| crystal | symmetry | case | functional | remark | result | lab value |
|---|---|---|---|---|---|---|
| SnGeHfZrO6 | R3m, rhombohedral | - | MACE-MPA-0 (machine-learned potential) | - | arithmetic mean of the Voigt and Reuss shear moduli 41.14 GPa; modulus of elasticity (Hill average) 110.0 GPa; single-crystal elastic constant C11 215.5 GPa; single-crystal elastic constant C12 111.1 GPa; single-crystal elastic constant C13 68.45 GPa; single-crystal elastic constant C33 134.9 GPa | - |
| zinc blende SiGe | - | (001)-plane biaxial strain: +0.5% | Tersoff (force field) | without LO-TO splitting | top zone-centre optical mode 446 cm⁻¹ | Si0.5Ge0.5 (diamond-type random alloy, Fd-3m): highest zone-centre phonon = 490 cm⁻¹ (film, 300 K, Raman scattering) |
| Li2Zn2InSb | R3m, rhombohedral | - | LDA | - | density ρ 5.515 g/cm³; mean nearest-neighbor separation 2.684 Å; cell parameter a 4.460 Å; unit-cell edge length c 19.99 Å; average In-site bond length (11 nearest neighbors) 2.925 Å | - |
| TiCr3Al2C2 | P3m1 | +1% uniaxial strain along [11-20] | GGA-PBEsol | - | average lateral strain -0.211 % | - |